Calculated properties

Q: What does r2SCAN+rVV10 give for Nb3C2 in R-3m, rhombohedral?
A: The volume is 13 Å³ per atom.

Task: estimate the hybrid DFT (HSE06) result for CaAl2O4 in P21.
Answer: calculated least direct gap 6.18 eV

Q: What does DFT (r2SCAN) give for MgZn3S4 in P3m1, trigonal?
A: The magnetic moment is 0.0 μB per atom.

Q: What does r2SCAN+U give for NiTcSb2O6 in C2/c, monoclinic?
A: The volume is 13 Å³ per atom.

Q: What does perturbation theory (r2SCAN) give for kesterite Cu2ZnGeS4 in I-4, tetragonal?
A: The electronic permittivity, as AMSET was given it is 8.2.

Q: What does the bands' velocities (r2SCAN, with PBEsol's spin-orbit correction) give for CePd5Ag2 in I4/mmm, tetragonal?
A: The plasma energy in r2SCAN is 1.85 eV.

Q: What does Meep, on r2SCAN give for Sc7ZrN8 in Fm-3m, cubic?
A: The wire-grid extinction ratio at 248 nm is 27.8 dB and the wire-grid transmittance at 248 nm is 47 %.

Q: What does hybrid DFT (HSE06) give for pseudobrookite Sc2TiO5?
A: The calculated least direct gap is 5.08 eV, the density is 3.64 g/cm³ and the energy above competing phases is 7 meV/atom.

Task: estimate the DFT (r2SCAN) result for Ca3YPt4 in Pm, monoclinic.
Answer: density 9.09 g/cm³, energy above competing phases 1 meV/atom, cohesive energy 5.21 eV/atom and states at Fermi level 0.26 per eV per atom

Q: What does r2SCAN+rVV10 give for the Na2HgPb(110) surface in Cmcm, orthorhombic?
A: The surface energy is 0.4 J/m².

Q: What does hybrid DFT (HSE06) give for WOI2Br in C2/m, monoclinic?
A: The calculated least direct gap is 1.27 eV, the density is 5.29 g/cm³ and the energy above competing phases is 8 meV/atom.

Q: What does Boltzmann equation in r2SCAN, with Lu's mass set to 88.9 give for LuScO3 in P6_3cm, hexagonal (temperature: 300, mass of: Lu, mass: 88.9)?
A: The mean lattice thermal conductivity at 300 K by the Boltzmann equation in r2SCAN, with one element's mass changed is 9.61 W/(m K), the lattice thermal conductivity in its best direction at 300 K by the Boltzmann equation in r2SCAN, with one element's mass changed is 9.93 W/(m K), the lattice thermal conductivity in its worst direction at 300 K by the Boltzmann equation in r2SCAN, with one element's mass changed is 8.97 W/(m K), the ratio of the best direction's lattice thermal conductivity to the worst's at 300 K by the Boltzmann equation in r2SCAN, with one element's mass changed is 1.11, the mean lattice thermal conductivity with one isotope of each element at 300 K by the Boltzmann equation in r2SCAN, with one element's mass changed is 9.66 W/(m K) and the mean width of the phonons, as a share of their frequency, at 300 K by the Boltzmann equation in r2SCAN, with one element's mass changed is 1.98 %.

Task: estimate the r2SCAN+D4 result for Ge4SeS3 in P-1, triclinic.
Answer: shear modulus 21 GPa and Young's modulus 51 GPa

Q: What does r2SCAN+rVV10 give for DyCl3 in C2/m, monoclinic?
A: The bulk modulus is 13 GPa.

Q: What does G0W0@r2SCAN give for corundum-type Mg4Ta2O9 in P-3c1, trigonal?
A: The calculated least direct gap by G0W0, before the exciton is 6.96 eV.

Q: What does DFT (r2SCAN) give for the PbO2(201) surface in Pnma, orthorhombic?
A: The surface energy is 0.6 J/m².

Q: What does r2SCAN+rVV10 give for α-SrSiO3 in C2/c, monoclinic?
A: The magnetic moment is 0.0 μB per atom.

Q: What does hybrid DFT (HSE06) give for K2PdC2 in P-3m1, trigonal?
A: The calculated band gap is 2.3 eV.
Experiment gives it an optical gap of 2.55 eV (at the absorption edge's inflection point, at an unstated temperature, by diffuse reflectance, on a powder).

Q: What does r2SCANh give for Nb2MoO8 in P1, triclinic (remark: without LO-TO splitting)?
A: The highest zone-center phonon is 978 cm⁻¹.

Q: What does DFT (r2SCAN) give for Zr3CoSi3 in C2/m, monoclinic?
A: The largest atomic moment is 0.92 μB, the magnetisation is 0.00 T, the size of the spin polarisation at Fermi level is 0.00 % and the lead of parallel spins over the best other order is -13 meV per magnetic atom.

Task: estimate the AMSET without the carriers' screening of phonons (r2SCAN's bands fitted to HSE06's, with spin-orbit coupling) result for Sr3AlO4F in I4/mcm, tetragonal.
Answer: mobility of electrons at 600 K by AMSET 9 cm²/(V s), peak power factor with electrons at 600 K by AMSET 1.2 μW/(cm K²), Seebeck coefficient with 10¹⁹ electrons per cm³ at 600 K by AMSET -252 μV/K, peak figure of merit with electrons at 600 K for an assumed lattice 0.06, mobility of electrons at 600 K by AMSET along the second-best axis 8 cm²/(V s) and rate at which polar phonons scatter electrons in the pure crystal at 600 K 477.7 per ps

Q: What does hybrid DFT (HSE06) give for Ba2As2O7 in P-1?
A: The calculated least direct gap is 5.61 eV and the calculated band gap with spin-orbit coupling is 5.59 eV.

Task: estimate the r2SCAN0 result for Cd3BeTe4 in P-43m.
Answer: calculated least direct gap 2.99 eV, calculated band gap with spin-orbit coupling 2.69 eV, density 5.69 g/cm³ and energy above competing phases 38 meV/atom

Task: estimate the DFT (r2SCAN) result for the Fe6AlGe(112) surface in P4/mmm, tetragonal.
Answer: surface energy 1.9 J/m²

Task: estimate the optB86b-vdW result for calcite-type CdCO3.
Answer: formation energy -1.5 eV per atom
When it is measured, the formation enthalpy is -751 kJ/mol (298 K).

Task: estimate the HSE06 with spin-orbit coupling, on the junction's k-mesh result for wurtzite-derived Mg2SbN3 in Cmc21.
Answer: calculated band gap of the junction's crystal, with spin-orbit coupling 2.70 eV

Q: What does DFT (r2SCAN) give for TmTl7 in Fm-3m, cubic?
A: The shear modulus is 11 GPa and the Young's modulus is 31 GPa.

Task: estimate the HSEsol result for cubic BAs.
Answer: magnetic moment 0.0 μB per atom

Q: What does r2SCAN+rVV10 give for the wurtzite ZnTe(11-20) surface?
A: The surface energy is 0.4 J/m².
As measured, ZnTe (F-43m) has a surface energy of 0.56 J/m² ((110) face, fracture energy, fracture experiments).

Task: estimate the r2SCAN+rVV10 result for Sr4Al6O13 in I-43m, cubic.
Answer: magnetic moment 0.0 μB per atom

Task: estimate the r2SCAN+rVV10 result for the PdTeCl2(11-1) surface in P-1, triclinic.
Answer: surface energy 0.3 J/m²

Q: What does DFT (r2SCAN) give for the CsSb2F7(31-1) surface in C2/c, monoclinic?
A: The surface energy is 0.2 J/m².